cubic Laves phase Al2Lu / SCAN / average volume per atom 18.9 A^3/atom
terbium diboride (TbB2) (P6/mmm) / rev-vdW-DF2 / average volume per atom 12.2 A^3/atom; vs measured: volume 12.20 Å³/atom (diffraction)